r2SCAN, against HSE06's band edges gives a copper-for-gallium substitution in GaN a donor CTL below the CB minimum of 2.57 eV, an acceptor energy level EA measured from the top of the valence band of 1.55 eV and a deepest defect level measured from the nearest band edge of 1.55 eV. r2SCAN+rVV10 gives Sc2IrAg (211) [Fm-3m] a surface energy per unit area of 1.8 J/m2. r2SCAN+rVV10 predicts that Ag7Sn [P-6m2] has a bulk elastic modulus of 105 GPa. DFT (r2SCAN) predicts that ThNiAl [P-62m] has an E_form of -0.6 eV per atom. r2SCAN+D4 predicts that the (001) surface of VS2Cl2 [P-1] has a VBM depth below vacuum of 6.2 eV. r2SCAN+rVV10 gives IrSbS [Pca2_1] a rigidity modulus of 100 GPa and a Young's modulus of 248 GPa. DFT (r2SCAN) gives interstitial Li in Ni7B3 [P63mc] a binding energy for single-Li insertion of -1.89 eV, a single-Li insertion potential of -1.89 V, a relaxation volume Ω_rel of an interstitial lithium atom of 9.9 Å3 and a total magnetic moment of the cell with one extra Li atom relative to the pristine cell of 0.00 Bohr magnetons. DFT (r2SCAN) gives Hf2InGa2 (211) [P4/mbm] a surface energy per unit area of 1.3 J/m2. G0W0@r2SCAN predicts that spinel CdGa2O4 (start: r²SCAN) has a smallest direct energy gap from single-shot GW with r²SCAN orbitals and eigenvalues of 3.94 eV and an energy difference between the lowest direct and fundamental quasiparticle gaps (G₀W₀, r²SCAN starting point) of 0.12 eV. Experimentally, CdGa2O4 (Fd-3m) has a band gap of 3.5 eV (powder, diffuse reflectance). DFT (r2SCAN) gives TiW2Re (010) [Immm] a surface energy per unit area of 3.3 J/m2. DFT (r2SCAN) gives Hf2ZrSnN [Cmcm] an average volume per atom of 18 Å3/atom. r2SCAN+rVV10 predicts that the (100) surface of defect chalcopyrite CdIn2Te4 [I-4] has a surface energy per unit area of 0.5 J/m2. r2SCAN+U gives Ca12Fe8Zr7Si5O48 [P-1] an E_form of -3.1 eV per atom. hybrid DFT (HSE06) predicts that AgCd2GaO4 [I-42m] has a calculated minimum direct band gap of 1.24 eV and a calculated band gap including spin-orbit coupling of 1.06 eV. DFT (r2SCAN) predicts that ZnIn2SnO6 [R3] has an E_form of -1.8 eV per atom. DFT (r2SCAN) gives Sm2GaTe [R-3m] (remark: 4f moments left out) a net magnetic moment μ of 0.0 μ_B/atom. DFT (r2SCAN) predicts that Ag5Au3S4 (001) [P1] (remark: may be polar) has a surface energy per unit area of 0.4 J/m2. DFT (PBEsol) predicts that V2GaN [P6_3/mmc] has a Wulff-averaged surface energy of 2.046 J/m2, a largest {hkl} Wulff area fraction of 50 %, a flatness of the Wulff construction of 1, an equilibrium crystal shape (ECS) elongation of 1.4, a particle sphericity from the Wulff construction of 0.93 and a 5 nm particle formation energy of -0.711 eV per atom. the study of doping limits (r2SCAN, against HSE06's band edges) predicts that Cd5TeS4 [I-4] has a p-type doping limit relative to the valence band maximum of 0.06 eV, an EC − EF at the n-type doping limit of -0.82 eV and a higher of the two doping limits, each measured into the gap from its band edge of 0.06 eV. DFT (PBEsol) predicts that PrNiSi2 [Cmcm] has a crystal density of 6.23 g/cm³, a decomposition energy ΔEd (compound minus competing phases) of -36 meV atom⁻¹ and a DOS at EF of 0.42 per eV per atom. DFT (r2SCAN) gives Ti2VO5 [C2/c] (start: r²SCAN) an energy gap Eg of the r²SCAN calculation used as input to G₀W₀ of 0.30 eV. RPBE predicts that Cu3(PO4)2 (011) [P-1] (remark: relaxed again to a b axis 23% longer than its try's) has a DFT (RPBE) adsorption energy for O* of 3.40 eV. DFT (r2SCAN) gives Sr2AgIn3 [Cm] a net magnetic moment μ of 0.0 μ_B/atom. G0W0 with the Wannier-Mott model (from r2SCAN) predicts that LaAuS2 [Pnnm] (remark: with the binding by the Wannier-Mott model) has a lowest direct excitonic transition energy from G₀W₀ and the Bethe–Salpeter equation of 2.48 eV.